DFT results

DFT-PBE gives cubic SrTiO3 (Pm-3m) an E_form of -3.1 eV per atom. When it is measured, the formation enthalpy is -1670.7 kJ/mol (cubic, 298 K).
DFT-PBE gives Zr2Co (I4/mcm) an E_form of -0.3 eV per atom. In experiments on it, the formation enthalpy is -79.3 kJ/mol, or -0.274 eV per atom (by direct synthesis calorimetry).
vdW-DF2 gives PdIn (Pm-3m) an E_form of -0.3 eV per atom. Measurements on PdIn (Pm-3m) find a formation enthalpy of -122.8 kJ/mol (powder, 320 K, liquid-tin solution calorimetry).
rev-vdW-DF2 predicts that 2H-MoSe2 (P63/mmc) has an E_form of -0.7 eV per atom. Measurements on MoSe2 (P63/mmc) find a formation enthalpy of -234.4 kJ/mol, or -0.8098 eV/atom (298 K, fluorine combustion calorimetry).
BLYP gives cobalt diphosphide (CoP2) (P2_1/c) an E_form of -0.4 eV per atom.
rVV10 gives orthorhombic iron disilicide an E_form of -0.3 eV per atom. As measured, FeSi2 (Cmce) has a formation enthalpy of -19.4 kcal/mol (β-lebeauite, 298 K).
DFT-PBEsol predicts that Ce3Pd3Bi4 (I-43d) has an E_form of -0.8 eV per atom.
r²SCANh gives barium manganese fluoride (BaMnF4) (Cmc2_1) an E_form of -3.6 eV per atom.
MACE-MPA-0 (a learned potential that was trained on PBE), at its own relaxed structure and not DFT's predicts that CaMg2 (P63/mmc) has an E_form of -0.1 eV per atom. In the lab, it shows a formation enthalpy of -39.7 kJ/mol (C14).
LAK gives sulvanite-type copper niobium sulfide an E_form of -0.8 eV per atom.
revPBE+D3 predicts that dysprosium(III) sulfide (Dy2S3) (Pnma) has an E_form of -2.3 eV per atom.
HSEsol predicts that GdAlO3 perovskite (Pnma) has an E_form of -3.5 eV per atom. Experimentally, GdAlO3 (Pnma) has a formation enthalpy of -1785 kJ/mol (perovskite, 298 K).
DFT-HSE06 gives LaOBr (P4/nmm) an E_form of -3.2 eV per atom.
PET-MAD (a learned potential that was trained on r²SCAN), at its own relaxed structure and not DFT's gives OsSe2 (Pa-3) an E_form of -0.3 eV per atom. As measured, it has a formation enthalpy of -120.1 kJ/mol (cubic, 298 K).
r²SCAN0 gives rock-salt LiBr (Fm-3m) an E_form of -1.8 eV per atom. In experiments on LiBr (Fm-3m), the formation enthalpy is -350.2 kJ/mol, or -1.815 eV/atom (298 K).
HSEsol predicts that BaEu2ZnO5 (Pnma) has an E_form of -2.7 eV per atom.
LAK predicts that hexagonal YAlO3 (P63/mmc) has an E_form of -3.5 eV per atom. When YAlO3 (perovskite, Pnma) is measured, the formation enthalpy is -3.7589 eV/atom (298 K).
BLYP gives yttrium tritelluride (YTe3) (Cmcm) (remark: it relaxed far from the starting structure) an E_form of -0.9 eV per atom.
rVV10 predicts that europium manganite (EuMnO3) (Pnma) has an E_form of -2.7 eV per atom.
vdW-DF-cx predicts that NaCl-type lutetium nitride has an E_form of -2.0 eV per atom. In experiments on LuN (Fm-3m), the formation enthalpy is -339 kJ/mol (rock salt).
BLYP gives antiferroelectric orthorhombic lead hafnate an E_form of -2.6 eV per atom.
DFT-PBE gives pyrite iron disulfide (Pa-3) an E_form of -0.5 eV per atom. When it is measured, the formation enthalpy is -178.2 kJ/mol.
BEEF-vdW, with its ensemble's spread predicts that rock-salt CaSe (Fm-3m) has an E_form of -2.1 eV per atom. When it is measured, the formation enthalpy is -368.4 kJ/mol.
r²SCAN0 predicts that europium hexaboride (EuB6) (Pm-3m) has an E_form of -0.5 eV per atom.